First-principles data

compound & space group & case & functional & result & experiment \\
\hline
Al1 As2 In2 Sb1 & #156 & - & r2SCAN & lattice parameter along the a axis 4.320 Å; lattice parameter c 10.64 Å & - \\
aluminum hafnium carbide (Al$_{4}$Hf$_{2}$C$_{5}$) & #12 & - & PBEsol & lattice parameter along the a axis 5.735 Å; b 3.311 Å; lattice parameter c 13.69 Å & - \\
H12CrN4Cl2I & C2/m & - & PBEsol & lattice parameter along the a axis 9.132 Å; b 7.988 Å; lattice parameter c 7.713 Å & a = 9.877, b = 8.497, c = 6.047 Å (crystal structure refinement, on the paper's own axes) \\
LiPd7 & Fm-3m & Mg substituting for Li, 1 in 4 & r2SCAN & lattice parameter along the a axis 7.782 Å; ⟨d$_{NN}$⟩ (dopant site, 12-fold coordination) 2.767 Å; relative variation of the volume per atom 0.700 % & - \\